ReSiTa in Ima2, orthorhombic by r2SCAN => volume 14.9 Å³/atom
Fe2GeNNa in Cmcm, orthorhombic by r2SCAN => volume 13.9 Å³/atom
F6MgSn in R-3, rhombohedral by r²SCAN+rVV10 => volume 12.7 Å³/atom
Y3Cu9Al2 in Immm by r2SCAN => volume 15.9 Å³/atom
PbTi3O7 in P21/m by r²SCAN+rVV10 => volume 12.1 Å³/atom
UPt3 in P63/mmc, no spin by r2SCAN => volume 17.6 Å³/atom; vs measured: UPt3 (P63/mmc): volume 17.62 Å³/atom (diffraction)
CdAsP in Pna21 by r²SCAN+rVV10 => volume 24.9 Å³/atom
NbO5Sb in C2/c, monoclinic by r2SCAN => volume 12.2 Å³/atom
Ca4MgO5 in C2/m by r2SCAN => volume 12.9 Å³/atom
Tm2Sn2O7 in Fd-3m by r2SCAN => volume 12.4 Å³/atom
Fe2O6Te in Pbcn, orthorhombic by r²SCAN+U => volume 10.6 Å³/atom; vs measured: Fe2O6Te (P42/mnm): volume 10.69 Å³/atom (diffraction)
chalcopyrite BeGeP2 by r²SCAN+rVV10 => volume 17.4 Å³/atom
O3PbTi in R-3, rhombohedral by HSE06+D3 => volume 14.7 Å³/atom; vs measured: O3PbTi (P4mm): volume 12.63 Å³/atom (diffraction)
MnPt4 in I4/m by r2SCAN => volume 15.1 Å³/atom
P2TiW in P-6m2, hexagonal by r2SCAN => volume 14.8 Å³/atom
L12 Fe3Ge by r2SCAN => volume 12.3 Å³/atom; vs measured: Fe3Ge (P63/mmc): volume 12.21 Å³/atom (diffraction)
NdO3V in P21/m, monoclinic by r²SCAN+U => volume 11.9 Å³/atom; vs measured: NdO3V (Pm-3m): volume 11.77 Å³/atom (diffraction)
Zn2InGaO5 in P63/mmc by r2SCAN => volume 11.7 Å³/atom
Zn3Ga in Pm-3m by r2SCAN => volume 15.1 Å³/atom
Mn3Ta5 in P4/mmm, tetragonal by r2SCAN => volume 15.2 Å³/atom
Li3CrO4 in P212121 by r²SCAN+U => volume 10.6 Å³/atom
Ga2Mn in P4/mmm, tetragonal by r2SCAN => volume 16.3 Å³/atom
KInSe2 in Fdd2 by HSE06 => volume 33.0 Å³/atom; vs measured: KInSe2 (C2/c): volume 31.17 Å³/atom (diffraction)
ScAu2Al in Fm-3m by LDA => volume 16.8 Å³/atom
half-Heusler BiPdY, no spin by r2SCAN => volume 24.9 Å³/atom
ordered Sn0.5Ge0.5Se in Pmc21, orthorhombic by rev-vdW-DF2 => volume 25.4 Å³/atom
Mn2CoIn in Imm2 by r2SCAN => volume 15.1 Å³/atom
ordered Ba0.2Sr0.8O in R-3m, rhombohedral by r²SCAN+U => volume 17.9 Å³/atom
NaPb2S3 in Immm, orthorhombic by r2SCAN => volume 24.3 Å³/atom
Ba3In2O5F2 in I4/mmm by r2SCAN => volume 16.7 Å³/atom
C7H4OClF in P21/c, monoclinic by HSE06+D3 => volume 11.9 Å³/atom
VS in P63/mmc by r2SCAN => volume 15.7 Å³/atom; vs measured: volume 14.21 Å³/atom (diffraction)